Simulation summary

Within PBEsol, TaMo3C4 (Pm-3m) (on the lattice of TaV3C4) is found to have a mean NN distance of 2.111 Å and a mean bond length between the Mo site and its 6 nearest neighbours of 2.111 Å. Within PBE, La1 Lu1 Sn6 (P4/mmm) is found to have a volumetric mass density of 7.938 g/cm³, a mean NN distance of 3.312 Å, an a of 4.773 Å, a unit cell dimension c of 9.421 Å and a mean bond length between the La site and its 12 nearest neighbours of 3.402 Å. Within SCAN, Hf3GeSn2 (P-6m2) is found to have a density of states within about 0.2 eV of the Fermi energy of 0.425 states/eV per atom. MoRu (P-6m2) (at 2.5 GPa) was studied in PET-OMat-S (machine-learned potential), where its cell volume per atom equals 15 Å^3/atom. Ge1 Si2 (P3m1) was studied in r2SCAN, where its cell volume per atom equals 21 Å^3/atom. CuPt-ordered InP0.5As0.5 was studied in PBEsol, where its cell volume per atom equals 27 Å^3/atom. Within PBE+U, Eu1 Mn6 Sn6 (P6/mmm) is found to have a magnetic moment of 0.5 Bohr magnetons per atom. Within SevenNet-l3i5 (machine-learned potential), Al1 Cd1 In1 O4 (R3m) is found to have a lowest ω_opt(Γ) (< 0 if imaginary) of 69.53 cm-1. A two-dimensional crystal of Ge1 Se1 was studied in PBE, where its average in-plane Young's modulus Y2D equals 30.17 N/m. Mn2HgCd (Fm-3m) (-1.2% uniaxial strain along [111]) was studied in PBE, where its a equals 6.569 Å, its volumetric mass density equals 9.909 g/cm³, its mean NN distance equals 2.818 Å, its shortest Mn–X distance (X in the first shell) equals 2.818 Å, its longest Mn–neighbour distance in the first coordination sphere equals 2.853 Å and its average transverse strain equals 0.204 %. Nb1 S1 Se1 (P-3m1) was studied in PBE+D3(BJ), where its ΔEf equals -1.0 eV atom⁻¹. GeSi2O6 (C2) (+1.2% uniaxial strain along [001]) was studied in HSE06@PBE, where its calculated band gap Eg equals 6.7 eV. Within PBE, CuZnSn2O6 (R3) is found to have a magnetic moment of 0.1 Bohr magnetons per atom. Cu1 Hf1 (Pm-3m) was studied in r2SCAN (remark: doubtful: it includes the strain energy of another functional's geometry), where its ΔEf equals -0.1 eV atom⁻¹. ZnIn2Se4 (I-4) (+2% biaxial strain in the (001) plane, other dimensions held) was studied in PET-OMAD-S (machine-learned potential), where its E_strained − E_unstrained equals 4.568 meV/atom and its mean in-plane stress (negative in compression) equals 1.314 GPa. Within LDA, Ge3Si3N8 (Imm2) is found to have a calculated band gap Eg of 2.1 eV. Ba3 O7 Os1 Zr1 (I4mm) (in the Sr3ZrOsO7 lattice) was studied in r2SCAN+rVV10 (remark: doubtful: the run may have ended in a false, metastable or unconverged electronic or spin state), where its density of states within about 0.4 eV of the Fermi energy equals 0.256 states/eV per atom, its spin polarization near the Fermi level equals -1.34 % and its largest atomic spin magnetic moment equals 0.190 μ_B. Within PBE, perovskite YCrO3 (+2% (100) biaxial strain) (remark: not the ground state; doubtful: the k-points may have missed a band edge, or a crossing of bands) is found to have a CBM effective mass of 2.47 m0. ordered W0.75Mo0.25S2 (P-6m2) (at 1.5 gigapascals) was studied in r2SCAN, where its CBM effective mass equals 0.52 m0. ordered W0.6Mo0.4Si2 (C2/m) was studied in PET-OMat-S (machine-learned potential), where its lowest ω_opt(Γ) (< 0 if imaginary) equals 121.1 cm-1. Within CHGNet 0.3.0 (machine-learned potential), Hf1 O9 Sr3 Zr2 (P4/mmm) is found to have a Hill-averaged shear modulus GH of 68.34 GPa, an E_VRH of 179.4 GPa, an elastic stiffness c11 of 304.4 GPa, an elastic stiffness c12 of 93.24 GPa, an elastic stiffness c13 of 84.76 GPa and an elastic stiffness c33 of 299.3 GPa. ordered Al0.5In0.5GaO3 (P-3m1) ((0001) in-plane biaxial strain of +1%, no out-of-plane cell relaxation) was studied in PBEsol, where its calculated minimum direct band gap equals 2.060 eV. Within HSE06@PBE, a two-dimensional crystal of Ge1 Te1 (both in-plane lattice constants changed by +3%) is found to have an ionization energy of 4.5 eV. A two-dimensional crystal of S8 Sn3 Zr1 was studied in HSE06, where its E_vac − E_CBM equals 5.6 eV. Within PBEsol, SiC (P3m1) (+2% uniaxial strain along [0001]) is found to have a direction-averaged hole mass mh (harmonic mean) of 0.607 m0, an E_strained − E_unstrained of 6.779 meV/atom and a σ_uniaxial (tensile > 0) of 10.38 GPa. Experimentally, unstrained SiC (6H, P63mc) has a hole mass of 1 m_e (single overall value). Within PET-MAD-S 1.6 (machine-learned potential), Mg1 Si8 Ti11 (P4/m) (+0.8% (001) biaxial strain) is found to have an E_strained − E_unstrained of 1.538 meV/atom and a mean in-plane stress (negative in compression) of 1.986 GPa. Re1 Se2 Te2 W1 (P-6m2) was studied in PBE+D3(BJ), where its volumetric mass density equals 9.735 g/cm³, its mean NN distance equals 2.619 Å, its a equals 3.453 Å, its unit cell dimension c equals 12.94 Å and its mean bond length between the Re site and its 6 nearest neighbours equals 2.521 Å. B2 AuZn was studied in PBE, where its cell volume per atom equals 16 Å^3/atom. In experiments on it, the volume is 16.23 Å³/atom (diffraction). Within PBE+D3(BJ), As2 Cl2 Fe1 Nb1 (P-6m2) (ferromagnetic configuration) is found to have a cell volume per atom of 18 Å^3/atom. Bi1 Cl1 (C2/m) was studied in r2SCAN+D3(BJ), where its CBM effective mass equals 0.21 m0. Within RPBE, ordered In0.5Al0.5P0.75As0.25 (R3m) (-3.6% (0001) biaxial strain) is found to have a CBM effective mass of 0.28 m0. Al1 Ga1 In4 N6 (Cm) (+2% uniaxial strain parallel to [001]) was studied in PET-OMAD-S (machine-learned potential), where its cell volume per atom equals 14 Å^3/atom.